HSE12 run on Ru8W [I4/mmm, #139] finished: average DOS within approximately ±0.2 eV of the Fermi level = 0.784 states/eV per atom
CHGNet 0.3.0 (machine-learned potential) run on tetragonal scheelite BiVO4 [I41/a] finished: volume per atom = 13.2 A^3/atom [observed: BiVO4 (Pbcn): volume 13.46 Å³/atom (diffraction)]
r²SCAN run on NiCuH6 [R-3] finished: formation enthalpy = 0.31 eV/atom
r²SCAN run on Nb7Ti2 [C2/m, #12], 2 GPa finished: theoretical band gap Eg = 0.00 eV